DFT results

A two-dimensional crystal of monoclinic ZrSn$_2$S$_6$ (zirconium tin sulfide) (C2/m, no. 12) (2 layers) was studied in DFT-LDA, where its electron affinity equals 6.00 eV.
orthorhombic Au$_2$SiP$_2$ (Cmcm, no. 63) was studied in GGA-PBE (remark: doubtful: it includes the strain energy of another functional's geometry), where its energy of formation equals 0.13 eV/atom.
Within GGA-PBEsol, orthorhombic Na$_3$AlP$_2$ (sodium aluminum phosphide) (Ibam, no. 72) is found to have a lattice constant a of 6.741 Å, a lattice constant b of 13.19 Å, a lattice constant c of 6.006 Å, a density of 1.963 g/cm³, a mean distance to the nearest neighbour of 2.632 Å and a shortest distance between two atoms of 2.417 Å. Experimentally, Na3AlP2 (Ibam) has a = 6.773, b = 13.194, c = 6.077 Å (diffraction, on the paper's own axes) and a density of 1.94 g/cm³ (orthorhombic, calculated from X-ray cell).
the orthorhombic GeSiO$_4$(010) surface (Cmmm, no. 65) (9.2 Å film) was studied in PBE0@PBE, where its electron affinity equals 4.59 eV.
The neutral point defect V$_\text{Te}$ in trigonal Zr$_2$S$_3$Te (P3m1, no. 156) (24-atom cell) was studied in r²SCAN (remark: doubtful), where its density of states within about 0.4 eV of the Fermi level equals 0.339 states/eV per atom.
The neutral point defect Y$_\text{In}$ in tetragonal Y$_2$InN$_3$ (yttrium indium nitride) (I4/mmm, no. 139) (30-atom cell, from the pure elements) was studied in DFT-LDA (remark: doubtful: it includes the strain energy of another functional's geometry), where its defect formation energy equals -4.35 eV.
the cerium copper germanide CeCu2Ge2 (I4/mmm, no. 139) was studied in GGA-PBE, where its volume equals 17.7 Å³/atom.
the bcc Fe(111) surface (9.8 Å film) was studied in GGA-PBE, where its density of states within about 0.2 eV of the Fermi level equals 1.163 states/eV per atom, its spin polarisation near the Fermi level equals 8.76 % and its largest spin moment on one atom equals 2.803 μB.
Within GGA-PBE, Zr substituting for Sc (site 1 of 2) in Y2Sc3N5 (C2/m) (1 in 9) (remark: doubtful: it includes the strain energy of another functional's geometry) is found to have a substitution energy of -0.50 eV.
A (11$\bar{2}$0)-oriented surface of hexagonal TiS (titanium sulfide) (P$\bar{6}$m2, no. 187) (11.4 Å film) was studied in optB88-vdW (remark: doubtful: it includes the strain energy of another functional's geometry), where its surface energy equals 1.87 J/m2.
Within r²SCAN, the point defect Ge$_\text{Sb}$ (next to 2 Ga and 2 In) in orthorhombic InGa$_2$AlSb$_4$ (indium gallium aluminum antimonide) (Pmm2, no. 25) (25% Ge) is found to have a computed widest gap near the Fermi level of 0.426 eV and a computed gap between filled and empty levels of 0.000 eV.
Within rev-vdW-DF2, a sheet of WSeTe (P63mc) (3 layers) (remark: doubtful) is found to have an ionization energy of 5.53 eV.
Within GGA-PBE, orthorhombic LiCuHgI$_4$ (lithium copper mercury iodide) (P222, no. 16) (remark: doubtful) is found to have a hole mass (harmonic mean over directions) of 0.740 m_e.
Within rev-vdW-DF2, a two-dimensional crystal of α-GeSe (Pnma, no. 62) (4 layers) is found to have a mean distance to the nearest neighbour of 2.569 Å, a height between the outermost atoms of 19.17 Å and a mean spacing of the layers of 5.522 Å.
Within GGA-PBE, the tetragonal Zn$_5$S$_2$Se$_3$(100) surface (I$\bar{4}$m2, no. 119) (4.0 Å film) is found to have an ionization energy of 5.83 eV.
the zinc-blende GaP(110) surface (F$\bar{4}$3m, no. 216) (15.6 Å film) was studied in GGA-PBE, where its mean distance to the nearest neighbour equals 2.367 Å, its distance between the film's outermost nuclei equals 14.05 Å and its shortest distance between two atoms equals 2.342 Å.
Within GGA-PBE, orthorhombic IrMoO$_5$ (iridium molybdenum oxide) (Amm2, no. 38) is found to have a lattice constant a of 3.775 Å, a lattice constant b of 3.936 Å, a lattice constant c of 12.46 Å, a density of 6.606 g/cm³, a mean distance to the nearest neighbour of 1.894 Å and a shortest distance between two atoms of 1.783 Å.
Within DFT-LDA, a two-dimensional crystal of monoclinic ZrSnSe$_2$S$_2$ (P2/m, no. 10) (1 layer) (remark: doubtful: it includes the strain energy of another functional's geometry) is found to have an energy of formation of -0.86 eV/atom.
the rhombohedral In$_4$GaPAs$_4$(11$\bar{2}$0) surface (R3m, no. 160) (4.2 Å film) was studied in GGA-PBEsol, where its computed band gap equals 1.55 eV.
Within TPSS, the neutral point defect V$_\text{Si}$ (site 2 of 2) in tetragonal HfSi$_5$N$_8$ (I$\bar{4}$, no. 82) (28-atom cell) (remark: doubtful: the cell, or its vacuum, may be too small for this result) is found to have a net spin moment of the cell of 2 μB and a largest spin moment on one atom of 0.463 μB.
Within PBE+D3(BJ), the neutral point defect V$_\text{Mo}$ (next to 2 S and 4 Se) in monoclinic WMoS$_2$Se$_2$ (Pm, no. 6) (24-atom cell) is found to have a mean outward shift of the defect site's first shell of neighbours of -0.025 Å and a largest shift of a host atom of 0.396 Å.
Within PET-OMAD-S (machine-learned potential), a two-dimensional crystal of monoclinic ZrMoSe$_2$Te$_2$ (Pm, no. 6) (1 layer) (remark: doubtful: it includes the strain energy of another functional's geometry) is found to have an energy of formation of -0.65 eV/atom.
the orthorhombic Ni-Al compound NiAl$_2$(001) surface (Immm, no. 71) (12.0 Å film) was studied in GGA-PBEsol, where its density of states within about 0.2 eV of the Fermi level equals 0.523 states/eV per atom.
Within GGA-PBE, a neutral O interstitial in IrO2 (P42/mnm) (24-atom cell, O-rich) (remark: doubtful: it includes the strain energy of another functional's geometry) is found to have a defect formation energy of 4.12 eV.
Within GGA-PBE, a neutral Y vacancy (site 2 of 2) in cubic Y2O3 (Ia-3) (40-atom cell) is found to have a net spin moment of the cell of 3 μB and a largest spin moment on one atom of 0.255 μB.
Within GGA-PBEsol, the monoclinic Ti$_2$SiGe$_3$(100) surface (C2, no. 5) (4.3 Å film) is found to have a mean distance to the nearest neighbour of 2.550 Å, a distance between the film's outermost nuclei of 2.909 Å and a shortest distance between two atoms of 2.533 Å.
Within PET-OMat-S (machine-learned potential), monoclinic Ta$_4$CN (P2$_1$/m, no. 11) is found to have an elastic Debye temperature of 367.3 K.
The neutral point defect V$_\text{B}$ in cubic ThB$_6$ (thorium boride) (Pm$\bar{3}$m, no. 221) (28-atom cell, B-rich) was studied in PET-MAD-S 1.6 (machine-learned potential), where its defect formation energy equals 2.03 eV.
Within optB88-vdW, Zr3CN2 (P-3m1) is found to have a density of states within about 0.2 eV of the Fermi level of 0.296 states/eV per atom.
A (10$\bar{1}$0)-oriented surface of hexagonal MnPdGe (manganese palladium germanide) (P$\bar{6}$2m, no. 189) (16.3 Å film) was studied in GGA-PBEsol, where its net moment equals 1.15 μB/atom.
Within GGA-PBEsol, the point defect Sb$_\text{Ge}$ (site 1 of 4) in triclinic SnGe$_4$Si$_7$ (P1, no. 1) (1 in 8) (remark: doubtful: it includes the strain energy of another functional's geometry) is found to have a substitution energy of 0.78 eV.
Within DFT-LDA, a thin (001)-oriented layer of TiO$_2$ (titanium oxide) (about 9 Å thick, with Se for the outermost O) is found to have a computed band gap of 0.00 eV.